DFT results

With PBEsol, we obtain for Cd7S2Se2Te3 [R3m] an enthalpy of formation of -0.5 eV/atom. Calculations on La3RuGa [Fmmm] with PBEsol yield a density of electronic states g(E) within roughly 0.2 eV on either side of the Fermi level of 0.746 states/eV per atom. With HSE06, we obtain for LiAu4 [Immm] a density of electronic states g(E) within roughly 0.2 eV on either side of the Fermi level of 0.247 states/eV per atom. With r2SCAN, we obtain for K4InBrCl4 [Cm] (+2.4% biaxial strain parallel to (001), zero out-of-plane strain) (remark: doubtful) a m_e* of 0.70 m_0. With PBEsol, we obtain for Pt5Zn [P4/mmm] a lowest optical-branch frequency at the BZ center (negative for an imaginary mode) of 48.95 cm⁻¹. With r2SCAN, we obtain for CrAu3 [Pm-3m] (magnetic ordering: 120° spiral) a density of electronic states g(E) within roughly 0.4 eV on either side of the Fermi level of 0.352 states/eV per atom, a maximum atom-resolved spin moment of 3.911 Bohr magnetons and a ΔE relative to the FM-initialised state of 34.47 meV per Cr atom. With GLLB-SC, we obtain for BaLiBi [P6_3/mmc] (shear strain of +1.8% between the [0001] and [1-100] directions) a calculated min. direct gap of 1.501 eV. Calculations on ordered Hg0.5Cd0.5S0.5Te0.5 [R3m] with optB88-vdW (remark: without LO-TO splitting) yield a maximum zone-center phonon frequency (no LO-TO splitting) of 241 cm⁻¹. Calculations on bcc elemental tin (pressure: 1.5 GPa) with mBEEF yield a density of electronic states g(E) within roughly 0.2 eV on either side of the Fermi level of 0.528 states/eV per atom and a ⟨v_F⟩ of 16.18 10⁵ m/s. Calculations on Sc3RuGa3Ge2 [P-62m] with PBEsol yield a V/N of 17 Å³ per atom. Calculations on Zr4NbN4 [I4/m] with PET-OMAD-S (machine-learned potential) yield a c44 of 75.65 GPa, a Voigt-Reuss-Hill Poisson ratio ν_VRH of 0.291, a longitudinal sound velocity v_l (polycrystalline) of 6.816 km/s, a transverse acoustic velocity v_T in polycrystalline form of 3.700 km/s and a Debye temperature from elastic constants of 526.6 K. With r2SCAN, we obtain for Ni2RhAl4 [R-3m] a density of electronic states g(E) within roughly 0.2 eV on either side of the Fermi level of 0.221 states/eV per atom. With SevenNet-l3i5 (machine-learned potential), we obtain for Pd3CoPtNi5 [Pm] (+1.5% equibiaxial strain in (001)) an energy difference ΔE with respect to the unstrained lattice of 2.862 meV/atom and a mean in-plane stress (negative in compression) of 2.033 GPa. With PBEsol+U, we obtain for monoclinic nickel(II) tungstate (all spins aligned parallel) (remark: doubtful: the cell isn't fully relaxed) a magnetic moment per atom of 0.3 μ_B/atom. Calculations on CrIr2 [I4/mmm] with SevenNet-0 (machine-learned potential) yield a V/N of 14 Å³ per atom. With TASK, we obtain for CaLi2SiTe4 [I-42m] a harmonic average of the effective mass of holes over crystal directions of 0.413 m_0. Calculations on GaBPAs [R3m] with optB88-vdW yield a V/N of 18 Å³ per atom. Calculations on CaRuFeP2 [I-4m2] with LDA yield a density of electronic states g(E) within roughly 0.2 eV on either side of the Fermi level of 0.357 states/eV per atom. With HSE06, we obtain for Sr2CoO3Cl [P4/nmm] (ferromagnetic (100) sheets with alternating magnetization) a magnetic moment per atom of 0.0 μ_B/atom. Calculations on Cu2MnSbS4 [Fmm2] (all spins aligned parallel) with BEEF-vdW yield a magnetic moment per atom of 0.5 μ_B/atom. With HISS, we obtain for Heusler MnPd2In (+1% equibiaxial strain in (001)) a calculated electronic band gap of 0.0 eV. Calculations on La5Ag4Sn [P4/mmm] with AM05 (remark: doubtful: it includes the strain energy of another functional's geometry) yield an enthalpy of formation of -0.3 eV/atom. Calculations on tetragonal triuranium silicide with r2SCAN-L yield a V/N of 19 Å³ per atom. In the lab, it shows a volume of 19.77 Å³/atom (diffraction). Calculations on VZr3Se5Te3 [P3m1] with rVV10 yield a ρ of 5.689 g cm⁻³, an avg. NN distance r_NN of 2.730 angstrom, a unit-cell parameter a of 3.831 angstrom, a lattice constant c of 25.32 angstrom and a mean bond length between the Zr site and its 6 nearest neighbours of 2.787 angstrom. Calculations on Sn6SSe2Te3 [C2/m] with r2SCAN yield a mean bond length between the Sn site and its 6 nearest neighbours of 3.081 angstrom. Calculations on Pt2PdFe9 [P4/mmm] (-1.5% uniaxial strain along [001]) with TM yield a magnetic moment per atom of 2.1 μ_B/atom. With LDA, we obtain for Sn2ZrSe5Te [P3m1] (remark: doubtful: it includes the strain energy of another functional's geometry) an enthalpy of formation of -0.6 eV/atom. Calculations on MgIrLi2 [P4/mmm] with r2SCAN yield an energy relative to the I4/mmm phase of 25.36 meV/atom. With PBEsol, we obtain for Ta5Ge2C3 [R-3m] a density of electronic states g(E) within roughly 0.2 eV on either side of the Fermi level of 0.424 states/eV per atom. With mBEEF, we obtain for CsLuS2 [R-3m] a calculated electronic band gap of 2.8 eV. With PBEsol, we obtain for lithium metatantalate [Pnma] (remark: doubtful) a harmonic average of the effective mass of holes over crystal directions of 2.512 m_0. With SevenNet-0 (machine-learned potential), we obtain for ordered In0.5Ga0.5P0.25Sb0.75 [P3m1] (-1.6% equibiaxial strain in (0001)) a V/N of 30 Å³ per atom.